* Fe<sub>2</sub>BP<sub>3</sub>O<sub>12</sub> (space group P6<sub>3</sub>/m, no. 176): vdW-DF3-opt2 mean atomic volume 12 A^3/atom; vs expt.: volume = 11.52 Å³/atom (293 K, diffraction)
* NaAlGe (space group P4/nmm, no. 129): r²SCAN0 T<sub>Debye</sub> 351 K
* matlockite-type BaClF (space group P4/nmm): HSE06+D3 lattice constant a 4.347 Å, lattice parameter c 7.187 Å; vs expt.: a = 4.39, c = 7.23 Å (E0_1 type)
* kieserite-type FeSO<sub>4</sub>·H<sub>2</sub>O: PBEsol E<sub>f</sub> -1.2 eV/atom; vs expt.: formation enthalpy = -1243.7 kJ/mol for FeSO4(H2O) (298 K)
* LiCa<sub>3</sub>OsO<sub>6</sub> (space group R-3c, no. 167): LDA mean atomic volume 11 A^3/atom; vs expt.: volume = 12.17 Å³/atom (290 K, diffraction)
* lacunar spinel GaNb<sub>4</sub>S<sub>8</sub>: r²SCAN+D3 net magnetic moment μ 0.0 μB/atom
* orthorhombic LaFeO<sub>3</sub>: RPBE mean atomic volume 13 A^3/atom; vs expt.: volume = 12.11 Å³/atom (diffraction)
* CaIrO<sub>3</sub> (space group Cmcm, no. 63): BLYP mean atomic volume 12 A^3/atom; vs expt.: volume = 11.31 Å³/atom (205 K, diffraction)
* cubic BaSnO<sub>3</sub>: r²SCAN+D4 E<sub>f</sub> -2.5 eV/atom
* Li<sub>2</sub>GeO<sub>3</sub> (space group Cmc2<sub>1</sub>, no. 36): SCAN E<sub>f</sub> -2.1 eV/atom
* NaYbS<sub>2</sub> (space group R-3m, no. 166): B3LYP spin moment of ytterbium 0.94 μ_B
* Cs<sub>2</sub>AgBiBr<sub>6</sub> double perovskite: r²SCAN0 top Γ-point phonon frequency ν<sub>max</sub> with the long-range dipole-dipole (LO-TO) correction 181 cm⁻¹
* monazite NdPO<sub>4</sub>: rev-vdW-DF2 elastic constant C<sub>33</sub> 200 GPa, elastic constant C<sub>44</sub> 55.8 GPa, elastic constant C<sub>66</sub> 52.3 GPa
* chalcopyrite AgGaTe<sub>2</sub>: vdW-DF2 lattice constant a 6.645 Å, lattice parameter c 12.701 Å; vs expt.: a = 6.301, c = 11.96 Å (chalcopyrite, 298 K)
* BaAl<sub>4</sub>Se<sub>7</sub> (space group Pc, no. 7): revTPSS lattice constant a 7.682 Å, cell parameter along the b axis 6.547 Å, lattice parameter c 14.773 Å, unit-cell angle β 121.16 deg
* stibiocolumbite (NbSbO<sub>4</sub>): PBE+D3 ε<sub>s</sub> 66